Calculations on AlVSe4 [P2/m] with LDA (VWN) yield a calculated VBM–CBM gap of 0.00 eV. With hybrid DFT (HSE06), we obtain for zircon-type bismuth vanadate a calculated VBM–CBM gap of 3.82 eV. With hybrid DFT (HSE06), we obtain for a 2D sheet of Bi4GeSnTe8 [#12] (2-layer stack) a calculated VBM–CBM gap of 0.93 eV. Calculations on AlGaO3 [#161] with HSE06@PBE yield a calculated VBM–CBM gap of 5.68 eV. In experiments on AlGaO3 (alloy, R-3c), the band gap is 6.45 eV (film, XPS energy-loss onset). Calculations on AlAs3In2 [#119] with HSEsol yield a calculated VBM–CBM gap of 0.98 eV. Calculations on a 2D sheet of niobium oxide diiodide [#5] (3-layer stack) with r2SCAN+rVV10 yield a calculated VBM–CBM gap of 1.08 eV. As measured, NbOI2 (C2) has an optical gap of 1.74 eV (nanostructure, 100 nm, optical absorption). With HSE06@PBE, we obtain for a sheet of SnGeSb4Te8 [C2/m] (1 layer) a calculated VBM–CBM gap of 0.87 eV. Calculations on the (100) surface of NaMgF3 [Pnma] (5.5 Å film) with DFT (PBEsol) yield a calculated VBM–CBM gap of 5.86 eV.